r2SCAN+rVV10 run on C5H7N3O2S [P21/c] finished: atomic volume = 9.8 Å³ per atom; vs expt.: volume = 10.54 Å³/atom (291 K, diffraction)
r²SCAN run on La5AgAu4 [P4/mmm] finished: electron occupation of the 5d subshell per lanthanum atom = 2.2, occupied La 5d band centre relative to E_F = -2.26 eV, electron occupation of the 4f subshell per lanthanum atom = 0.2, occupied La 4f band centre relative to E_F = -1.95 eV, electron occupation of the 4d subshell per silver atom = 9.7, occupied Ag 4d band centre relative to E_F = -5.05 eV
r²SCAN run on Li2MgSbS4 [Imma] finished: calculated energy gap including spin-orbit interaction = 0.00 eV
r2SCAN+U+rVV10 run on UTiCl₆ [C2/m] finished: enthalpy of formation = -2.01 eV/atom